* Ag4Ir3Re(SO4)8 (P-1): r2SCAN average volume per atom 12.7 Å3/atom
* tetragonal HgPd31La16B32C16 (I-42m, no. 121): r2SCAN magnetic moment 0.00 μB/atom
* orthorhombic AuSi (Pnma, no. 62), (100) facet: r2SCAN surface formation energy 0.76 J/m²
* orthorhombic SbAsSe3 (Pnma, no. 62): HSE06 calculated minimum direct energy gap 1.04 eV, calculated energy gap including spin-orbit interaction 0.93 eV
* orthorhombic PtMgSi (Pnma, no. 62), compare: mixture: RPBE V_RPBE 16.71 Å3/atom, formation energy computed using the RPBE functional -0.708 eV/atom
* monoclinic CdCu2GeTe3Se (Cm, no. 8), (010) facet: RPBE (remark: on (010), next to Cd, Cu and Te) RPBE dissociative adsorption energy of H2 (adjacent fragments) 0.75 eV
* hexagonal TlTb2 (P6_3/mmc, no. 194), nonmagnetic calculation: r2SCAN average volume per atom 28.2 Å3/atom [experiment: TlTb2 (P63/mmc): volume = 27.65 Å³/atom (diffraction)]
* rhombohedral TaTlBr3Cl3 (R3m, no. 160): an optimally tuned hybrid (PBE-based, with a spin-orbit correction) calculated energy difference ΔEg between the smallest direct and fundamental band gaps using the optimally tuned (OT) hybrid 0.00 eV
* cubic RuNi3Sc4 (Im-3m, no. 229): r2SCAN (remark: the magnetic order is undecided) magnetic moment 0.00 μB/atom
* orthorhombic Ti2SrO5 (Pnma, no. 62): derived from a search for surface states (r2SCAN) semilocal Eg(surface)/Eg(bulk) 93 %
* monoclinic Al4SrO7 (C2/c, no. 15): r2SCAN average volume per atom 13.1 Å3/atom [experiment: volume = 13.03 Å³/atom (diffraction)]
* tetragonal Al7InAg16B8O32 (I-4, no. 82): HSE06 average volume per atom 11.1 Å3/atom